Zn4SSe3 (space group I-42m), -1% uniaxial strain along [001]
functional: PBEsol
lowest q = 0 optical phonon frequency ν_opt (minus sign if imaginary): 71.48 1/cm
one-third of the trace of the high-frequency dielectric tensor: 7.077
direction-averaged n(0): 2.660
birefringence n∥ − n⊥ relative to the optic axis: -0.009

IrRbTe2 (space group P63/mmc, #194), on the lattice of CsIrTe2
functional: DSH
calculated band gap: 1.6 eV

Cr2AlC (chromium aluminium carbide) (space group C2/m, #12)
functional: PBEsol+SOC
net spin moment: 0.3 μB per atom

InSc2YN4 (space group Pmm2, #25), +1% biaxial strain in the (010) plane
functional: r2SCAN
mean atomic volume: 13 Å³ per atom

Ca2Ba2SiGeS8 (space group Pm, #6)
functional: r²SCAN+D3(BJ)-ATM
E_f: -1.8 eV atom⁻¹

alpha-rhombohedral elemental boron, +0.75% uniaxial strain along [11-20]
functional: r2SCAN
lowest q = 0 optical phonon frequency ν_opt (minus sign if imaginary): 486.6 1/cm
average lattice thermal conductivity at 300 K: 116.0 W m-1 K-1
in-plane (⊥ c) lattice thermal conductivity at 300 K: 87.94 W m-1 K-1
c-axis κ_lat at 300 K: 172.1 W m-1 K-1
mean phonon thermal conductivity κph at 300 K, excluding phonon-isotope scattering: 135.2 W m-1 K-1
measured: unstrained B (phase not stated): thermal conductivity = 27 W/(m K) (300 K); unstrained B (β, R-3m): thermal conductivity = 0.27 W/(cm K) (single crystal, 290 K, averaged over crystal directions)

Cu2AgPTe4 (space group I-42m, #121)
functional: HSE06
electron effective mass: 0.29 m_0

BAl4As5 (space group I-4, #82)
functional: PBEsol
reciprocal of the direction-averaged inverse hole effective mass: 0.230 m_0
VRH shear modulus G: 47.60 GPa
Young's modulus (Voigt–Reuss–Hill average): 119.5 GPa
C11: 134.0 GPa
C12: 49.13 GPa

GaPt2Sc (space group P4/mmm, #123)
functional: TM
E_f: -0.9 eV atom⁻¹

CuBS2 (space group I-42d), +3% biaxial strain in the (110) plane
functional: r²SCAN+D3(BJ)
remark: without LO-TO splitting
highest phonon wavenumber at q = 0 (without LO–TO splitting): 646 1/cm

Cd6Te5Se (space group Cm, #8), +1.5% biaxial strain in the (010) plane
functional: HSE06
calculated lowest direct band-gap energy E_dir: 1.218 eV
strain energy per atom: 3.116 meV/atom
average in-plane stress (σxx + σyy)/2 (tensile > 0): 0.974 GPa

Rh (space group R-3m)
functional: LDA
mean atomic volume: 13 Å³ per atom
measured: Rh (Fm-3m): volume = 13.75 Å³/atom (diffraction)

Ga5Au (space group P-62m, #189)
functional: HSE06
remark: doubtful: it relaxed to a cell whose proportions differ from the given one's by over 8%
density of electronic states g(E) within roughly 0.2 eV on either side of the Fermi level: 0.323 states/eV per atom

InBP2 (space group R3m, #160)
functional: PBEsol
E_f: 0.1 eV atom⁻¹

HfSiC2 (space group R3m, #160)
functional: LDA
E_f: 0.0 eV atom⁻¹

Al4Ga3ZnFe4 (space group Imm2, #44)
functional: PBEsol
density: 6.720 g/cm^3
mean distance to the closest neighbouring atom: 2.451 angstrom
a-axis lattice constant: 4.218 angstrom
lattice constant b: 8.421 angstrom
cell parameter along the c axis: 8.431 angstrom
mean nearest-neighbour (NN) distance of gallium for a coordination number of 14: 2.715 angstrom

Ba3Mg4O7 (space group Immm)
functional: PBEsol
E_f: -2.3 eV atom⁻¹

MoTiSi (space group Fmmm, #69)
functional: r²SCAN+SOC
density of electronic states g(E) within roughly 0.2 eV on either side of the Fermi level: 0.784 states/eV per atom

MoP (space group P-6m2)
functional: r²SCAN+rVV10
mean atomic volume: 14 Å³ per atom
measured: volume = 14.35 Å³/atom (diffraction)

NbV4Ge4 (space group I4/m, #87)
functional: r2SCAN
lowest q = 0 optical phonon frequency ν_opt (minus sign if imaginary): -102.6 1/cm

Sc2GaSi2 (space group P4/mbm)
functional: r2SCAN
resistivity ρ at 300 K: 26 μΩ-cm

Li5Pd (space group P-62m)
functional: vdW-DF3-opt2
mean atomic volume: 16 Å³ per atom

Ag2B (space group Pnnm, #58), on the lattice of Pd2B
functional: PBEsol
density of electronic states g(E) within roughly 0.4 eV on either side of the Fermi level: 0.475 states/eV per atom
frequency of the highest optical mode at Γ in the computed cell: 637.8 1/cm

Si7Ge (space group I-42m, #121)
functional: GFN1-xTB (tight binding)
mean atomic volume: 22 Å³ per atom